Simulation summary

When CdCoP2O7 (P1) is calculated with r²SCAN+U, the volume is 11.5 Å³/atom.
We ran r²SCAN+rVV10 on Cs2ReOCl5 (I4mm) and found that its volume is 28.4 Å³/atom.
We ran r2SCAN meta-GGA on Rb3BiPu2O9 (P3m1) and found that its volume is 16.4 Å³/atom.
We ran r²SCAN+U on Al4Cr2O9 (P-3c1) and found that its volume is 8.9 Å³/atom.
We ran r²SCAN+U on K2PuBr6 (C2/m) and found that its volume is 36.0 Å³/atom.
When Ca2MgPd4Sn3 (P-4m2) is calculated with r2SCAN meta-GGA, the volume is 21.9 Å³/atom.
When SrNiSn2 (Cmcm) is calculated with r2SCAN meta-GGA, the volume is 24.4 Å³/atom.
When BiGaO3 (Cm) is calculated with r2SCAN meta-GGA, the volume is 13.0 Å³/atom.
When Sc4Mn2Zn3C3 (C2/c) is calculated with r2SCAN meta-GGA, the volume is 14.6 Å³/atom.
We ran r2SCAN meta-GGA on Ba2In4Sn3Ge (P-4m2) and found that its volume is 30.6 Å³/atom.
When Sc3AsO7 (C222_1) is calculated with r2SCAN meta-GGA, the volume is 10.6 Å³/atom.
When La3Y (P-6m2) is calculated with r2SCAN meta-GGA, the volume is 36.8 Å³/atom.
When Zn2Cr3O8 (P-1) is calculated with r²SCAN+U, the volume is 10.6 Å³/atom.
We ran r²SCAN+rVV10 on MgC20N2F28 (P-1) and found that its volume is 11.2 Å³/atom. Experimentally, MgC20N2F28 (P-1) has a volume of 11.85 Å³/atom (100 K, diffraction).
We ran r2SCAN meta-GGA on PrMn4Al8 (I4/mmm) and found that its volume is 16.0 Å³/atom.
When Ba2CuH5 (I4mm) is calculated with r2SCAN meta-GGA, the volume is 15.6 Å³/atom.
When ZrPtGa (P-62c) is calculated with r2SCAN meta-GGA, the volume is 17.6 Å³/atom.
We ran r2SCAN meta-GGA on MgRh5Al6 (Immm) and found that its volume is 13.7 Å³/atom.
We ran r²SCAN+rVV10 on C5H6N4OS (C2/c) and found that its volume is 10.0 Å³/atom. In experiments on it, the volume is 10.54 Å³/atom (diffraction).
When Sr2Pt3ZnGe4 (P-4m2) is calculated with r2SCAN meta-GGA, the volume is 19.7 Å³/atom.
When LaNiPH2 (P6_3/mmc) is calculated with r2SCAN meta-GGA, the volume is 12.4 Å³/atom.
We ran r2SCAN meta-GGA on CoRh2Ga4 (R-3m) and found that its volume is 14.4 Å³/atom.
When LaPtAl11 (C2/m) is calculated with r2SCAN meta-GGA, the volume is 17.3 Å³/atom.
We ran r2SCAN meta-GGA on PrIrGe (Pnma) and found that its volume is 20.2 Å³/atom.